DFT results

With r2SCAN+rVV10, we obtain for HfPtS6Sn (P312) a length of lattice vector a of 6.209 Å, a c lattice constant of 5.977 Å, a theoretical density of 5.697 g/cm3, an average distance from each atom to its closest neighbor of 2.442 Å and an average distance from S to its 3 nearest neighbors of 2.510 Å.

With r²SCAN, we obtain for AgCl6InLi2 (R3) a length of lattice vector a of 6.497 Å, a c lattice constant of 17.87 Å, a theoretical density of 3.425 g/cm3 and an average distance from each atom to its closest neighbor of 2.527 Å.

With HSE06+BSE, we obtain for wolframite-type magnesium molybdate (-3.6% biaxial strain in the (001) plane, other dimensions held) an E_B of the lowest-lying direct exciton of 0.697 eV, an excitation energy of the lowest-lying bright excitonic state of 3.435 eV and an index of refraction at 589 nm (excitons included) of 2.405. When unstrained MgMoO4 (C2/m) is measured, the refractive index is 1.83 (powder, at 589 nm, middle principal value, grain immersion in white light).

Calculations on InScSe3Zn (Cmcm) with GGA-PBEsol (remark: doubtful: two programs disagree under PBEsol) yield a Voigt-Reuss-Hill Poisson ratio ν_VRH of 0.299.

With r²SCAN, we obtain for mercury telluride (HgTe) (F-43m) (at 6 GPa) (remark: without LO-TO splitting) a highest phonon wavenumber at q = 0 (without LO–TO splitting) of 131 1/cm. In experiments on HgTe (zinc blende, F-43m), the highest zone-centre phonon is 116 cm⁻¹ (film, 1.5 K, resonant Raman scattering).

With WC, we obtain for As2NaO7Sc (C2) a calculated minimum direct band gap of 3.280 eV.

With PET-OMAD-S (machine-learned potential), we obtain for B6MoV2 (P6/mmm) a bulk modulus B_0 of 261 GPa.

Calculations on As4BeCdSi2 (I-4) (-2.25% uniaxial strain along [001], other dimensions held) with r²SCAN yield a calculated minimum direct band gap of 1.506 eV.

With OFR2, we obtain for Ti2CoGa (F-43m) an electronic DOS in a window of about ±0.2 eV centered on the Fermi energy of 0.723 states/eV per atom, a Fermi-surface average of v_F of 1.672 10⁵ m/s, a spin polarisation of the electronic states near the Fermi level of 98.00 % and a largest atomic spin magnetic moment of 1.164 μB.

With vdW-DF2, we obtain for GeI6InSb (P312) an effective mass of electrons of 0.45 m_e.

Calculations on BaPtGaSn2 (Fmm2) with HSE yield an electronic DOS in a window of about ±0.4 eV centered on the Fermi energy of 0.299 states/eV per atom.

With GGA-PBEsol, we obtain for CuIn2 (Fm-3m) a V/N of 20.5 Å^3/atom.

With PET-OMAD-S (machine-learned potential), we obtain for SiGe3O8 (C2) a V/N of 14.7 Å^3/atom.

Calculations on Al2CuRh2 (P3m1) with GGA-PBEsol (remark: without LO-TO splitting) yield a highest phonon wavenumber at q = 0 (without LO–TO splitting) of 362 1/cm.

With HSEsol, we obtain for O8ScV2Y (I-4) a calculated minimum direct band gap of 4.080 eV.

With r²SCAN, we obtain for Ag2Br6GeSn (R3) (-4.5% uniaxial strain along [0001], other dimensions held) a strain energy per atom of 2.976 meV/atom and a σ (uniaxial, tension positive) of -0.683 GPa.

With LDA, we obtain for CdMg2O3 (P3m1) a V/N of 13.1 Å^3/atom.

With r2SCAN+rVV10, we obtain for GeSc2SeTe3 (R3m) a frequency of the lowest Γ-point optical mode (negative values denote imaginary frequencies) of 26.75 1/cm.

Calculations on LiS3V (Cm) with GGA-PBEsol yield a calculated VBM–CBM gap of 0.83 eV.

Calculations on Hg2SeTe (R3m) with LDA yield a V/N of 25.0 Å^3/atom.

With r²SCAN, we obtain for BaYB2O6 (R-3) a frequency of the lowest Γ-point optical mode (negative values denote imaginary frequencies) of 32.38 1/cm.

With PET-OMat-S+D3(BJ) (machine-learned potential), we obtain for BaSe4W (I4_1/amd) (+1% biaxial strain in the (001) plane) a V/N of 35.9 Å^3/atom.

Calculations on Ag2CaGa3 (P6/mmm) with GGA-PBEsol yield a bulk modulus B_0 of 74 GPa.

With PET-OMAD-S (machine-learned potential), we obtain for PbZnSSe (P3m1) a ΔE_f of -0.57 eV/atom.